TiMoTe4, isolated sheet by optB88-vdW -> calculated VBM–CBM gap 0.00 eV
CoNiSn4 [P4/nmm] by MACE-MPA-0 (machine-learned potential) -> single-crystal elastic constant C44 24.85 GPa
Ba2MnHgS4 [P4/mmm], [100]–[001] shear strain: +4.5% by optB86b-vdW -> DOS within ~0.2 eV of E_F 0.247 states/eV per atom, spin polarization P close to the Fermi level -71.37 %, maximum atom-resolved spin moment 3.792 μB
WMo3Se8 [Pmm2], [100]–[010] shear strain: +3.6% by PBE+D3(BJ) -> avg. NN distance r_NN 2.525 angstrom, d_min(W–first shell) 2.527 angstrom, longest W bond length in the first coordination shell 2.534 angstrom
Na2SnWO6 [R-3], (0001)-plane biaxial strain: +1.5%, cell clamped out of plane by HSE06@PBE -> calculated direct gap E_g,dir 4.681 eV
NaCrTeS4 [P2/m], -3% uniaxial strain parallel to [010] by PBE -> mean atomic volume 23.5 Å^3/atom
SrAl2NbO6 [I-42m] by r²SCAN -> mean atomic volume 10.0 Å^3/atom
zinc-blende SiGe, +0.8% (110) biaxial strain by PBEsol -> mean atomic volume 21.5 Å^3/atom
HfSnO4 [Cmmm] by PBEsol -> lattice parameter a 6.785 angstrom, b 6.835 angstrom, c 3.199 angstrom, mass density 8.085 g/cc, avg. NN distance r_NN 2.072 angstrom, d_min(Hf–first shell) 2.078 angstrom
Sn2CGe [Cm] by PBE (remark: doubtful: it includes the strain energy of another functional's geometry) -> ΔH_f 0.64 eV/atom
tetragonal tungsten silicide [I4/mmm] by r²SCAN -> mean atomic volume 13.5 Å^3/atom [observed: volume 13.48 Å³/atom (diffraction)]
Ag3Cu3Sn2 [Pm] by PBE -> K_0 92 GPa
SrZrO3 (strontium zirconium trioxide) [Cmcm] by PBEsol -> ΔE (vs. Pm-3m phase) -46.17 meV per atom
Na4RuIrO6 [C2], +1% uniaxial strain parallel to [100] by PBEsol -> net magnetization 0.25 Bohr magnetons per atom
CrO3 (chromic anhydride) [Ama2], -1.2% (001) biaxial strain by HSE06 -> calculated direct gap E_g,dir 3.402 eV [observed: unstrained CrO3 (Ama2): optical gap 2.0 eV (crystalline)]
FeRuCo3Ni3 [P-4m2], ε = +2% along [100], all other strain components zero by MACE-MPA-0 (machine-learned potential) -> E_strain 3.943 meV per atom, uniaxial stress (tension positive) 5.445 GPa
GaAlAs2 [P3m1] by PBEsol+D3(BJ) -> mean atomic volume 22.4 Å^3/atom
hexagonal La2O3 [P-3m1], +2.25% biaxial strain in the (0001) plane, other dimensions held by PBEsol -> avg. NN distance r_NN 2.463 angstrom, d_min(La–first shell) 2.392 angstrom, longest La bond length in the first coordination shell 2.747 angstrom
YAlO3 (yttrium monoaluminate) [R-3c] by TASK -> calculated direct gap E_g,dir 6.588 eV
ZrTiS2Se2 [P-3m1] by vdW-DF-cx -> calculated VBM–CBM gap 0.00 eV
NbWS2Se2 [P3m1], +3% (0001) biaxial strain by GFN1-xTB (tight binding) -> mean atomic volume 18.5 Å^3/atom
Li4Fe3CoO8 [C2/m] by PBE+U -> lattice parameter a 10.30 angstrom, b 5.885 angstrom, c 5.091 angstrom, conventional unit cell angle β 109.3 °
AlAs (aluminium arsenide) [Cmcm] by PBEsol -> ΔH_f -0.23 eV/atom [observed: AlAs (F-43m): formation enthalpy -116.32 kJ/mol (298.15 K)]
CoFe [C2/c] by PBE -> net magnetization 2.19 Bohr magnetons per atom [observed: CoFe (CuZn type, Pm-3m): saturation moment per atom 2.35 μB (0 K, ordered state)]
CdCl2-type NiCl2 [R-3m] by MACE-MPA-0 (machine-learned potential) (remark: doubtful: it includes the strain energy of another functional's geometry) -> ΔH_f -0.69 eV/atom [observed: formation enthalpy -305.3 kJ/mol (298 K)]
NbAl [Cmme], at the lattice parameters of WAl by optB86b-vdW -> DOS within ~0.2 eV of E_F 0.412 states/eV per atom, mean carrier speed at the Fermi energy 5.705 10⁵ m/s
SnBrI, isolated sheet, at the lattice parameters of PbBrI by PBEsol (remark: without LO-TO splitting) -> highest phonon wavenumber at q = 0 (without LO–TO splitting) 150 cm^-1
ScGaSe2Te [R3m] by r2SCAN+D3(BJ) -> density of states at the Fermi level 0.195 states/eV per atom
Cd2BeSe3 [P3m1] by PBEsol -> mass density 5.362 g/cc, avg. NN distance r_NN 2.429 angstrom, lattice parameter a 4.061 angstrom, c 10.21 angstrom, avg. NN distance at the Be site (4 neighbors) 2.363 angstrom
BaCu2O2 [I41/amd], -4.5% (100) biaxial strain by r²SCAN -> hole eff. mass (directional harmonic avg.) 0.799 mₑ, E_strain 36.34 meV per atom, ⟨σ_∥⟩ (tension positive) -8.217 GPa
Mn2P2S3Se3 [R3], +1% (0001) biaxial strain by r2SCAN+rVV10 -> lattice strain perpendicular to the (0001) planes -0.485 %
cattierite (cobalt disulphide) by PBEsol -> mass density 5.180 g/cc, avg. NN distance r_NN 2.219 angstrom, lattice parameter a 5.404 angstrom, avg. NN distance at the Co site (6 neighbors) 2.253 angstrom [observed: density 4.732 g/cm³, a = 5.52 Å (pyrite type)]